How well do first-principles methods describe Ce11O20 (P-1)?

Volume: calculated: r²SCAN+U 14.81 Å³/atom; r²SCAN 14.74 Å³/atom | lab: 14.75 Å³/atom (diffraction)